Computed values

With r2SCAN, we obtain for BiKO3(100) surface in Fd-3m a work function of 3.07 eV. With PBEsol, we obtain for Ra2TeO5 in Pnma a shear modulus G of 45 GPa and a Young modulus of 113 GPa. With r2SCAN, we obtain for Mg17YCa in R3m a formation energy per atom of -0.03 eV/atom. Calculations on AlAuY2(111) surface in Fm-3m with r2SCAN yield a surface energy of 1.08 J m⁻². Calculations on Mg2Zr3N5 in Cmmm with r2SCAN yield a bulk modulus K of 220 GPa. Calculations on Y2Ca3Si3O12 in Ia-3d with r2SCAN yield an atomic volume of 12.3 Å³ per atom. Calculations on SnPdK2S4 in I4/mcm (start: r²SCAN) with G₀W₀@r2SCAN yield a lowest direct r2SCAN+G0W0 bandgap of 2.92 eV and an Eg,dir − Eg (G0W0 on r2SCAN) of 0.16 eV. With r2SCAN, we obtain for UBi6O12 in R-3 a shear modulus G of 28 GPa and a Young modulus of 73 GPa. Calculations on W7TaMnCa7O32 in P1 with r2SCAN+U+rVV10 yield a shear modulus G of 33 GPa and a Young modulus of 87 GPa. Calculations on Bi2Co12Fe10Na in Pmmm with r2SCAN (remark: the magnetic order is undecided) yield a maximum on-site magnetic moment of 3.09 μB, a saturation magnetisation μ_0M_s of 1.71 T, a magnitude of the spin polarization at the Fermi level of 9 % and an E(lowest non-FM order) − E(FM) of 0.0 meV per magnetic atom. Calculations on Al2GaIr4KGe(001) surface in P4/nmm with r2SCAN yield a work function of 1.99 eV. Calculations on V2BeO6 in C2 with r2SCAN yield a net magnetic moment μ of 0.00 μB per atom. Calculations on CsTi3GaSb4 in P6/mmm with r2SCAN+rVV10 yield a ρ of 5.44 g/cm3, an energy above the convex hull of competing phases of 154 meV/atom, a cohesion energy of 3.72 eV/atom and a DOS at EF of 0.28 per eV per atom. Experimentally, KGeTaO5 (Pna21) has a volume of 15.31 Å³/atom (diffraction). With r2SCAN, we obtain for KGeTaO5 in Pna21 an atomic volume of 15.5 Å³ per atom. With GW (G₀W₀@r2SCAN), we obtain for KMgP in P4/nmm a computed band gap Eg of 2.93 eV. With r2SCAN, we obtain for VNb2C3(001) surface in P4/nmm (remark: on the second side of (001), with the saddle 0.04 eV below the gas) a DFT-r2SCAN reaction barrier for H2O dissociation starting from the free molecule and clean surface of 0.00 eV. Calculations on AlTi2Si3 in Amm2 with r2SCAN yield a formation energy per atom of -0.55 eV/atom. Calculations on ZrSiS4 in C2/m with r2SCAN yield a ρ of 2.82 g/cm3, an energy above the convex hull of competing phases of 60 meV/atom and a cohesion energy of 4.90 eV/atom. Calculations on BiAsO4 in P21/m with r2SCAN yield a bulk modulus K of 49 GPa. With r2SCAN, we obtain for Zr2Ge2PS in P4mm an atomic volume of 17.9 Å³ per atom. Calculations on IrZn in P-6m2 with PBEsol yield a net magnetic moment μ of 0.00 μB per atom. With HSE06, we obtain for RhBO3 in R-3c an atomic volume of 8.9 Å³ per atom. Measurements on MgO (fcc, Fm-3m) find a formation enthalpy of -143.84 kcal/mol (298 K). With r2SCAN, we obtain for MgO in P-6m2 a formation energy per atom of -2.89 eV/atom. With r2SCAN, we obtain for the (001) surface of Ba4V2O8Te in I-42d (remark: perhaps lowered by a distortion) a surface energy of 0.54 J m⁻².